Simulation summary

Within WC, Ag$_{3}$Pt (space group Pmmm) is found to have a density of states within about 0.2 eV of the Fermi level of 0.345 states/eV per atom and a mean Fermi velocity of 7.790 10⁵ m/s.

Within HSE06 hybrid DFT, antifluorite Li$_{2}$Se is found to have a calculated smallest direct gap of 4.458 eV.

Within PET-OMAD-S (machine-learned potential), SrZn2Sb2 (space group P-3m1) is found to have a volume of 26.3 Å³/atom. When it is measured, the volume is 27.06 Å³/atom (diffraction).

Within TPSS, NaCl-type SSc is found to have a density of states within about 0.2 eV of the Fermi level of 0.521 states/eV per atom and a mean Fermi velocity of 7.380 10⁵ m/s.